DFT results

With DFT-r2SCAN, we obtain for palladium replacing tungsten (Pd<sub>W</sub>) in ω-WB<sub>2</sub> (with 6.25% palladium) an average DOS within approximately ±0.4 eV of the Fermi level of 0.252 states/eV per atom.
Calculations on monoclinic MgZn<sub>5</sub>SSe<sub>5</sub> (Cm) with GW (G0W0@HSE06) yield a calculated largest spacing between adjacent energy levels near the Fermi level of 3.104 eV and a calculated HOMO-LUMO gap of 3.104 eV.
With DFT-HSE06, we obtain for Hf substituting for Ta in Ca2Ta2O7 (C2/m) (1 in 6) (remark: doubtful) an energy of substitution of 2.20 eV.
Calculations on the (110) surface of Sc2HfCu (P4/mmm) (4.4 Å film) with PET-OMAD-S (machine-learned potential) yield a surface energy γ of 1.18 J m-2.
Calculations on a neutral germanium-site vacancy (V<sub>Ge</sub>) (site 3 of 3) in monoclinic Sn<sub>2</sub>Ge<sub>3</sub>Si<sub>7</sub> (Pm) (24-site supercell) with DFT-r2SCAN yield a mean outward relaxation of the nearest neighbours around the defect of -0.435 Å and a largest displacement of a host atom of 1.485 Å.
Calculations on calcium replacing yttrium (Ca<sub>Y</sub>) in orthorhombic YVO<sub>4</sub> (Cmcm) (with 12.5% calcium) with DFT-PBEsol yield a calculated largest spacing between adjacent energy levels near the Fermi level of 3.328 eV and a calculated HOMO-LUMO gap of 0.000 eV. Experiment gives undoped YVO4 (I41/amd) a band gap of 3.78 eV (optical absorption).
With DFT-PBEsol, we obtain for Br substituting for O (site 3 of 3) in Ba3La4O9 (R3) (1 in 18) an energy of substitution of 2.72 eV.
With SevenNet-l3i5 (machine-learned potential), we obtain for a neutral silver-site vacancy (V<sub>Ag</sub>) in tetragonal BaMgAg (I4/mmm) (30-atom supercell, referenced to the pure elements) an E<sub>f</sub> of 0.68 eV.
With MACE-MPA-0 (machine-learned potential), we obtain for rhombohedral MgCN<sub>2</sub> (10-10) (R-3m) (5.6-Å-thick slab) (remark: doubtful: the cells may differ in a second way, such as a distortion that only some of them made, so their differences needn't come from the stated change) a surface energy γ of 1.02 J m-2.
Calculations on SiO2 (Fd-3m) with DFT-r2SCAN yield a cell parameter a of 7.403 Å, a crystal density of 1.967 g/cc, an average nearest-neighbour interatomic distance of 1.603 Å and a mean separation ⟨d⟩ between silicon and its 4 closest neighbors of 1.603 Å. Experiment gives it a = 7.12 Å (β-cristobalite, pseudocubic) and a density of 2.2 g/cm³ (β-cristobalite).
Calculations on titanium replacing niobium (Ti<sub>Nb</sub>) in monoclinic NbVSb<sub>4</sub> (Cm) (sublattice concentration 1/6) with DFT-r2SCAN yield an energy of substitution of -0.21 eV.
With DFT-PBEsol, we obtain for In3BAs2Sb2 (Cm) (remark: without LO-TO splitting) a highest-frequency Γ mode without LO–TO splitting of 576 cm-1.
Calculations on a sheet of TaWS3Se (Cm) (1 layer) with vdW-DF-cx (remark: doubtful) yield an electron work function of 5.89 eV.
Calculations on monoclinic Ba<sub>3</sub>Sr<sub>3</sub>BiSb<sub>2</sub>Cl<sub>3</sub> (Cm) with DFT-HSE06 yield a formation enthalpy of -1.71 eV atom⁻¹.
With DFT-r2SCAN, we obtain for the (110) surface of NbNi2Sn (Fm-3m) (8.7 Å film) an average DOS within approximately ±0.2 eV of the Fermi level of 0.553 states/eV per atom.
With HISS, we obtain for indium replacing scandium (In<sub>Sc</sub>) in rhombohedral Y<sub>2</sub>Sc<sub>2</sub>GaN<sub>5</sub> (R-3m) (sublattice concentration 1/6) a calculated largest spacing between adjacent energy levels near the Fermi level of 2.070 eV and a calculated HOMO-LUMO gap of 2.070 eV.
With r²SCAN+SOC, we obtain for Pt substituting for Ir in MgMoIr2 (P4/mmm) (1 in 16) (remark: doubtful: it includes the strain energy of another functional's geometry) an energy of substitution of -0.54 eV.
Calculations on rhombohedral Cr<sub>2</sub>GaC (11-20) (R3m) (4.2-Å-thick slab) with DFT-PBEsol (remark: doubtful: differences from other cells or methods may come from unequal k-meshes, smearings or other settings) yield a largest atomic spin magnetic moment of 1.274 μB.
Calculations on neutral gold on the tin site (Au<sub>Sn</sub>) (4-fold site) in tetragonal Sr<sub>2</sub>Au<sub>4</sub>AgSn<sub>3</sub> (P-4m2) (30-site supercell) with DFT-r2SCAN yield a mean outward relaxation of the nearest neighbours around the defect of 0.066 Å and a largest displacement of a host atom of 0.113 Å.
Calculations on rhombohedral CaCu<sub>3</sub>Si<sub>3</sub>GeO<sub>12</sub> (R-3) with MACE-MPA-0 (machine-learned potential) yield a bulk elastic modulus of 232 GPa.
With DFT-HSE06, we obtain for monoclinic Pb<sub>4</sub>SnS<sub>4</sub>Se (010) (Cm) (8.4-Å-thick slab) a valence band maximum below the vacuum level of 4.86 eV.
Calculations on the (110) surface of Cs2Te3 (Cmc21) (6.9 Å film) with DFT-r2SCAN yield an average nearest-neighbour interatomic distance of 3.179 Å, a geometric slab thickness excluding atomic radii of 5.814 Å and a minimum interatomic distance of 2.777 Å.
With DFT-r2SCAN, we obtain for Pt substituting for Ir in IrSb (P63/mmc) (1 in 24) an average DOS within approximately ±0.4 eV of the Fermi level of 0.452 states/eV per atom.
With r²SCAN+SOC, we obtain for the neutral nitrogen interstitial (N<sub>i</sub>) in rhombohedral BaAgZn<sub>2</sub> (R-3m) (32-site supercell) an average DOS within approximately ±0.4 eV of the Fermi level of 0.524 states/eV per atom.
Calculations on monoclinic ordered Cs<sub>1.5</sub>Rb<sub>0.5</sub>CdPb (Pm) with DFT-r2SCAN yield a conduction-band effective mass of 0.53 mₑ.
Calculations on tetragonal Cr<sub>3</sub>Si<sub>4</sub> (110) (I4/mmm) (10.7-Å-thick slab) with mBEEF (remark: doubtful: it includes the strain energy of another functional's geometry) yield a surface energy γ of 1.92 J m-2.
With DFT (LDA), we obtain for the (010) surface of Y6BiSe5 (C2/m) (18.4 Å film) (remark: doubtful: it includes the strain energy of another functional's geometry) a surface energy γ of 1.11 J m-2.
With DFT-r2SCAN, we obtain for aluminum replacing zinc (Al<sub>Zn</sub>) (site 4 of 4) in monoclinic ordered ZnS<sub>0.25</sub>Te<sub>0.75</sub> (Cm) (with 6.25% aluminum) a calculated largest spacing between adjacent energy levels near the Fermi level of 1.244 eV and a calculated HOMO-LUMO gap of 0.000 eV.
Calculations on a substitutional tungsten atom (W<sub>Si</sub>) (site 2 of 3) in open-framework Si (Si24) (sublattice concentration 1/36) with DFT-r2SCAN yield a total spin magnetic moment of the cell of 2 μB and a largest atomic spin magnetic moment of 1.187 μB.
With HISS, we obtain for tetragonal Ca<sub>3</sub>Y (110) (P4/nmm) (8.0-Å-thick slab) (remark: doubtful: it includes the strain energy of another functional's geometry) a surface energy γ of 0.55 J m-2.
With DFT-r2SCAN, we obtain for Ba substituting for La in La2AgF8 (C2/m) (1 in 6) an energy of substitution of 3.97 eV.
With DFT-PBEsol, we obtain for GaB2P2Sb (P3m1) an average volume per atom of 16.5 Å³ per atom.